First-principles data

Calculations on trigonal Sc<sub>2</sub>Ge<sub>2</sub>Te<sub>5</sub> (space group P-3m1, trigonal) ([11-20] axis strained uniaxially by +1%) with rev-vdW-DF2 yield a computed E<sub>g</sub> (direct) of 0.751 eV. Calculations on orthorhombic ordered In<sub>0.5</sub>Al<sub>0.5</sub>As<sub>0.5</sub>Sb<sub>0.5</sub> (space group Pmm2, orthorhombic) with HSE06+D3(BJ) yield a computed E<sub>g</sub> (direct) of 0.891 eV. Measurements on unstrained MgSiO3 (enstatite, Pbca) find a band gap of 8.8 eV (300 K, normal-incidence specular reflectance). Calculations on rhombohedral MgSiO<sub>3</sub> (space group R32, rhombohedral) ([1-100] axis strained uniaxially by +2.4%) with GW (G0W0@PBEsol) yield a computed E<sub>g</sub> (direct) of 7.480 eV. In experiments on KInSe2 (C2/c), the band gap is 2.71 eV (film, UV/visible spectroscopy). With DFT-PBE, we obtain for tetragonal KInSe<sub>2</sub> (space group I-42d, tetragonal) a computed E<sub>g</sub> (direct) of 1.401 eV. With PBE0@PBE, we obtain for trigonal ordered In<sub>0.5</sub>Ga<sub>0.25</sub>Al<sub>0.25</sub>N (space group P3m1, trigonal) (uniaxially strained by +2.4% along [0001], zero transverse strain) a computed E<sub>g</sub> (direct) of 1.886 eV. With B3LYP, we obtain for tetragonal HfTeF<sub>2</sub> (space group P4/mmm, tetragonal) ((001) biaxial strain, ε<sub>∥</sub> = +2%, ε<sub>⊥</sub> = 0) a computed E<sub>g</sub> (direct) of 1.106 eV. With optB88-vdW, we obtain for monoclinic ordered ScGa<sub>0.5</sub>Al<sub>0.5</sub>O<sub>3</sub> (space group Cm, monoclinic) ([100] axis strained uniaxially by -1.5%) a computed E<sub>g</sub> (direct) of 2.890 eV. Calculations on monoclinic ordered In<sub>0.75</sub>Ga<sub>0.25</sub>N (space group Pm, monoclinic) with LAK yield a computed E<sub>g</sub> (direct) of 0.541 eV.